| compound | symmetry | case | theory | remark | result | observed |
|---|---|---|---|---|---|---|
| rhombohedral CO$_{2}$ | R$\bar{3}$m, No. 166 | at 1 GPa | DD-PBE0 | doubtful: the result may have an error that comes from the set-up or the analysis | onset of strong absorption (10 per μm) 13.53 eV; reflectance at 589 nm 3.153 %; refractive index at 589 nm 1.432; refractive index at 193 nm 1.485 | CO2 (solid, Pa-3) at ambient pressure: refractive index = 1.41 (at 589 nm) |
| hexagonal Bi$_{2}$SnHf$_{6}$ | P$\bar{6}$2m, No. 189 | - | HISS | - | calculated band gap 0.0 eV | - |
| tetragonal CuAl$_{2}$ | I4$_{1}$/amd, No. 141 | - | PBEsol | - | density of states within about 0.2 eV of the Fermi level 0.332 states/eV per atom; energy relative to the I4/mcm structure 73.59 meV/atom | - |
| cubic TlZnAgPd | F$\bar{4}$3m, No. 216 | - | optB86b-vdW | - | volume 18 Å³/atom | - |
| rhombohedral Mn$_{2}$S$_{3}$ | R$\bar{3}$c, No. 167 | - | PBEsol | - | magnetic moment 0.0 μB/atom | - |
| monoclinic Bi$_{2}$Sr$_{2}$O$_{2}$Se$_{3}$ | C2/m, No. 12 | +1.5% biaxial strain in the (001) plane | r2SCAN | - | energy relative to the unstrained cell 2.913 meV/atom; mean in-plane stress, positive in tension 1.306 GPa | - |
| Ta2Ag3 | I4/mmm | - | r2SCAN | - | volume 17 Å³/atom | - |
| monoclinic NiCo$_{4}$Rh$_{3}$ | Pm, No. 6 | - | PBEsol | - | density of states within about 0.2 eV of the Fermi level 1.442 states/eV per atom; spin polarisation near the Fermi level -16.53 %; largest spin moment on one atom 1.760 μB | - |
| monoclinic Mn$_{2}$BeMgTe$_{4}$ | Cm, No. 8 | +3% uniaxial strain along [010] | PBEsol | - | magnetic moment 0.0 μB/atom | - |
| MnZn7 | R-3m | - | LDA | - | calculated band gap 0.0 eV | - |
| MgCuZn2O4 | I-42m | - | TM | - | density of states within about 0.2 eV of the Fermi level 0.629 states/eV per atom; spin polarisation near the Fermi level -99.32 %; largest spin moment on one atom 0.581 μB | - |
| CdBe4S2Se3 | Imm2 | - | r2SCAN+rVV10 | - | calculated band gap 2.7 eV | - |
| tetragonal Ga$_{5}$IrZr | P4/mmm, No. 123 | +1% biaxial strain in the (001) plane | v2-sregTM | - | density of states within about 0.2 eV of the Fermi level 0.392 states/eV per atom | - |
| orthorhombic Ga$_{4}$CoIrSc$_{2}$ | Amm2, No. 38 | +1% biaxial strain in the (001) plane | SCAN+rVV10 | - | density of states within about 0.2 eV of the Fermi level 0.611 states/eV per atom | - |
| Ag2SbInTe4 | C2 | on the lattice of Ag2SbGaTe4 | HLE16 | doubtful | electron effective mass 0.56 m_e | - |
| tetragonal GaCu$_{9}$Sc$_{2}$ | P4/mmm, No. 123 | - | MACE-MPA-0 (machine-learned potential) | - | elastic constant C44 52.65 GPa; Poisson's ratio (Hill average) 0.371; longitudinal speed of sound in a polycrystal 4.599 km/s; transverse speed of sound in a polycrystal 2.083 km/s; elastic Debye temperature 290.8 K | - |
| YI$_{3}$ | - | two-dimensional crystal, on the lattice of NpI3 | EV93 | - | electron affinity 3.2 eV | - |
| cubic NbScCaRaO$_{6}$ | F$\bar{4}$3m, No. 216 | - | PBEsol | doubtful | hole mass (harmonic mean over directions) 1.375 m_e | - |
| triclinic C$_{20}$H$_{17}$N$_{3}$O$_{3}$ | P1, No. 1 | at 1 GPa | HSE06+D3(BJ) | doubtful: the cell isn't fully relaxed | volume 9 Å³/atom | C20H17N3O3 (P1) at ambient pressure: volume = 10.45 Å³/atom (293 K, diffraction) |
| trigonal MoTiSi$_{2}$C$_{4}$ | P3m1, No. 156 | - | r2SCAN | doubtful: it includes the strain energy of another functional's geometry | formation energy -0.1 eV/atom | - |
| TiNbNiAl5 | P2 | - | PBEsol | - | formation energy -0.3 eV/atom | - |
| monoclinic ordered GaSb$_{0.6}$As$_{0.4}$ | C2, No. 5 | - | r2SCAN | - | onset of strong absorption (10 per μm) 1.770 eV; reflectance at 589 nm 46.20 %; refractive index at 589 nm 4.531; extinction coefficient at 589 nm 1.759; refractive index at 193 nm 0.956; extinction coefficient at 193 nm 2.492 | - |
| low cristobalite (SiO$_{2}$) | - | +2.25% shear strain between [001] and [100] | sX-LDA | - | calculated band gap 7.1 eV | unstrained SiO2 (quartz, P3121): band gap = 9.0 eV (approximate) |
| hexagonal Co$_{2}$BaGe | P6$_{3}$/mmc, No. 194 | - | HISS | - | calculated band gap 0.0 eV | - |